Computed values

Compound; Space group; Case; measured; Functional; Remark; Result
Cd2SnSiAs4; I-42m, no. 121; under uniaxial strain of +1.2% in the [100] direction; -; r²SCAN; without LO-TO splitting; highest Γ-point phonon frequency 388 1/cm
VMo3; Fm-3m, no. 225; using the NbMo3 cell parameters; -; r²SCAN; -; "average nearest-neighbor distance ⟨dNN⟩ 2.757 Å; average distance from the V site to its 8 nearest neighbors 2.757 Å"
Zn3Sn3SbP5; Cm, no. 8; -; -; HSE; doubtful: it includes the strain energy of another functional's geometry; ΔEf -0.15 eV/atom
RuRh2; Immm; -; -; LDA+SOC; -; density of electronic states g(E) within roughly 0.2 eV on either side of the Fermi level 0.957 states/eV per atom
NbMoN; P4/nmm, no. 129; (001) biaxial strain, ε∥ = +2%, ε⊥ = 0; -; GGA-PBEsol; -; lowest Γ-point phonon frequency excluding acoustic modes (imaginary reported as negative) 135.2 1/cm
ScAlN2; P-4m2, no. 115; -; -; B3LYP; -; computed lowest direct band-gap energy E_dir 4.718 eV
Mg3HgS4; P-43m; at 1 GPa; -; r²SCAN+D4; -; cell volume per atom 22.8 Å^3/atom
KLiHgTe2; I-4m2, no. 119; -; -; PET-OMAD-S (machine-learned potential); -; ΔEf -0.73 eV/atom
LaCdAsO; P4/nmm, no. 129; -; -; r²SCAN+rVV10; -; computed band gap Eg 1.60 eV
CsRbTe; P4/nmm, no. 129; -; -; WC; doubtful; harmonic mean of the directional hole effective masses 2.419 mₑ
Mg2BeHgZn2Te4S2; P1, no. 1; -; -; r²SCAN; -; εs 10.6
LaAu2GeSi; I4mm; -; -; HSE; -; computed band gap Eg 0.00 eV
CuGa2AsTe2; I-4m2, no. 119; -; -; r²SCAN; -; cell volume per atom 25.7 Å^3/atom
Sr2ScSbO6; R-3, no. 148; -; -; r²SCAN+D3(BJ)-ATM; -; cell volume per atom 12.9 Å^3/atom
Ba2LaTaO6; C2/m; -; -; r²SCAN+D3(BJ); -; "mean high-frequency relative permittivity 4.316; mean long-wavelength refractive index 2.078"
NbTi5C6; P-3m1, no. 164; -; -; GFN1-xTB (tight binding); -; cell volume per atom 9.3 Å^3/atom
HgCdSSe; P63mc; -; -; Stillinger-Weber (force field); -; "elastic constant C44 25.11 GPa; ν_VRH 0.297; speed of sound (longitudinal, polycrystalline) 3.801 km s⁻¹; isotropic aggregate VS 2.042 km s⁻¹; Debye temperature (elastic) 228.1 K"
MgLaPd2Si; I-4m2, no. 119; using the MgLaPd2Ga cell parameters; -; r²SCAN; -; "density of electronic states g(E) within roughly 0.2 eV on either side of the Fermi level 0.695 states/eV per atom; unscreened plasma energy averaged over polarisation directions 4.247 eV; intraband plasma frequency ωp (E ∥ ab) 4.688 eV; c-axis unscreened plasma energy 3.188 eV; ρ0λ averaged over transport directions 12.82 10⁻¹⁶ Ω m²; in-plane ρλ product 10.58 10⁻¹⁶ Ω m²"
Hf2GeN4; I-42d, no. 122; -; -; r²SCAN; -; ΔEf -1.20 eV/atom
Hg3Mg2Zn2Se7; P1, no. 1; -; -; GGA-PBEsol; -; electron effective mass 0.06 mₑ
InAlSe3; C2/m, no. 12; under an applied pressure of 6 GPa; -; HSE06+D3(BJ); -; cell volume per atom 22.3 Å^3/atom
Ti2HgIBr3; Cm, no. 8; -; -; HSEsol; doubtful: it includes the strain energy of another functional's geometry; ΔE_mix vs. C2/m Ti2HgBr4 and C2/m Ti2HgI4 6.153 meV per atom
ZrAgZn4; F-43m, no. 216; -; -; GGA-PBEsol; -; "density of electronic states g(E) within roughly 0.2 eV on either side of the Fermi level 0.669 states/eV per atom; elastic constant C11 109.3 GPa; elastic constant C12 111.4 GPa; elastic constant C44 46.69 GPa"
BaZrAs2O8; P-3, no. 147; -; -; rMS-RPBEl; -; computed lowest direct band-gap energy E_dir 4.305 eV
Mo2RhAl9; P312; -; -; HSE; -; computed band gap Eg 0.00 eV
K2InCl5; C2, no. 5; using the K2InBr5 cell parameters; -; GGA-PBEsol; without LO-TO splitting; highest Γ-point phonon frequency 282 1/cm
TlPbTeBr; R3m, no. 160; -; -; DSH; -; computed band gap Eg 1.54 eV
Ge4AsP3; I4mm; -; -; MACE-MPA-0 (machine-learned potential); without LO-TO splitting; highest Γ-point phonon frequency 295 1/cm
Ti2Se; P63/mmc, no. 194; (0001) in-plane biaxial strain of -3.6%; unstrained Ti2Se (Pnnm): volume = 16.46 Å³/atom (diffraction); rev-vdW-DF2; -; cell volume per atom 16.5 Å^3/atom
silicon carbide; I212121, no. 24; under an applied pressure of 15 GPa; SiC (3-layer polytype, F-43m) at ambient pressure: highest zone-centre phonon = 795 cm⁻¹ (Raman); r²SCAN; without LO-TO splitting; highest Γ-point phonon frequency 923 1/cm
CsKRbBiF6; R3, no. 146; -; -; PBEsol+D3(BJ); -; computed band gap Eg 4.84 eV
B3As2Sb; P3m1, no. 156; (10-10) in-plane biaxial strain of -1.5%; -; GGA-PBEsol; without LO-TO splitting; highest Γ-point phonon frequency 719 1/cm